According to r2SCAN, Ni5Sc (No. 191) has a largest atomic moment of 0.52 μB, a magnetisation of 0.30 T, a size of the spin polarisation at Fermi level of 51 % and a lead of parallel spins over the best other order of 24 meV per magnetic atom.

At the r2SCAN level, SrCa2F6 (P-3m1) shows an electronic permittivity by r2SCAN of 2.19.

At the r2SCAN level, Al2Si2O7 (C2/m) shows an energy of formation of -3.08 eV per atom. As measured, Al2Si2O7 (metakaolinite) has a formation enthalpy of -792.7 kcal/mol (298 K).

At the PBE level, ZnNiGd (No. 62) shows an energy of formation of -0.44 eV per atom.

According to r2SCAN+rVV10, BeK2Rb2As2 (No. 166) has a volume of 35.6 Å³ per atom.

According to r2SCAN+U, VCuLiF7 (No. 5) has a volume of 11.0 Å³ per atom.

According to r2SCAN+U, In3FeO6 (No. 187) has a density of 6.52 g/cm³ and an energy above competing phases of 71 meV/atom.

At the PBE level, Ta3Mo2CN2 (I4/mmm) shows a net moment of 0.00 μB per atom.

At the r2SCAN level, Mn5P2Se2 (No. 115) (remark: the magnetic order is undecided) shows a largest atomic moment of 4.17 μB, a magnetisation of 0.00 T and a lead of parallel spins over the best other order of -480.7 meV per magnetic atom.

At the r2SCAN level, BaLiBr3 (No. 11) shows a calculated band gap of 4.61 eV.

At the PBE level, Cs2O (No. 60) shows a volume of 34.5 Å³ per atom. In experiments on Cs2O (R-3m), the volume is 33.10 Å³/atom (diffraction).

According to r2SCAN+rVV10, PdNiCl6 (No. 148) has a shear modulus of 29 GPa and a Young's modulus of 73 GPa.

According to r2SCAN+D4 with independent particles and HSE06's gap, where absorption reaches 1 per μm, LiH2PO4·H2O (P1) (gap: HSE06, wavelength: 589, thickness: 500) (remark: by direct transitions alone, 1.03 eV above the indirect gap) has a photon energy at which absorption reaches 1 per μm of 8.07 eV.

According to r2SCAN+U+rVV10, WNF3 (Imm2) has a density of 6.51 g/cm³ and an energy above competing phases of 148 meV/atom.

According to r2SCAN, YbCaAs (No. 139) has a largest atomic moment of 0.06 μB, a magnetisation of 0.01 T, a size of the spin polarisation at Fermi level of 68 % and a lead of parallel spins over the best other order of 0.0 meV per magnetic atom.

At the r2SCAN level, Al2CaSiO6 (No. 9) shows a density of 3.44 g/cm³, an energy above competing phases of 56 meV/atom and a cohesive energy of 6.35 eV/atom. Experimentally, Al2CaSiO6 (kushiroite, C2/c) has a density of 3.4 g/cm³.

At the r2SCAN level, Ir2La3Li3O12 (No. 1) shows a volume of 12.0 Å³ per atom.

At the r2SCAN level, LiPrPtSn (F-43m) shows a density of 9.43 g/cm³ and an energy above competing phases of -5 meV/atom.

At the PBE level, Ba2SiO4 (P21/m) shows an energy of formation of -2.93 eV per atom. In experiments on Ba2SiO4 (Pnma), the formation enthalpy is -549.03 kcal/mol (298 K).

At the r2SCAN level, Ag4MgTm (No. 216) shows a volume of 19.8 Å³ per atom.

At the HSE06 level, Cu2SiSe3 (No. 36) shows a net moment of 0.00 μB per atom.

At the PBEsol level, Ag3Sb (No. 139) shows a density of 9.51 g/cm³ and a states at Fermi level of 0.35 per eV per atom. In experiments on Ag3Sb (dyscrasite, Pmm2), the density is 9.74 g/cm³.

At the r2SCAN level, AgMgF3 (R-3c) shows a density of 5.27 g/cm³, an energy above competing phases of -19 meV/atom and a cohesive energy of 4.22 eV/atom.

At the PBE level, ScBaNaBr6 (No. 163) shows an energy of formation of -1.85 eV per atom.

At the r2SCAN level, Li3Pd2Tl (P-62m) shows a volume of 15.7 Å³ per atom.

According to r2SCAN+rVV10, EuCN2 (No. 166) has a density of 4.90 g/cm³, an energy above competing phases of -110 meV/atom, a cohesive energy of 5.89 eV/atom and a states at Fermi level of 0.04 per eV per atom.

According to r2SCAN, CdAs2P2 (No. 14) has a volume of 22.6 Å³ per atom.

According to r2SCAN+rVV10, IrRb3Br6 (No. 14) has a net moment of 0.00 μB per atom.

At the r2SCAN level, PtRe3Hf9Si (No. 194) shows an energy above competing phases of 44 meV/atom and a states at Fermi level of 0.38 per eV per atom.

At the HSE06 level, LiBC4N4 (P-43m) shows a calculated least direct gap of 8.13 eV.

According to r2SCAN, MoCuLiO4 (No. 82) has a volume of 13.4 Å³ per atom.

At the r2SCAN+U level, CoBa2TeO6 (No. 225) shows a largest atomic moment of 2.63 μB, a magnetisation of 0.00 T and a lead of parallel spins over the best other order of -19.7 meV per magnetic atom.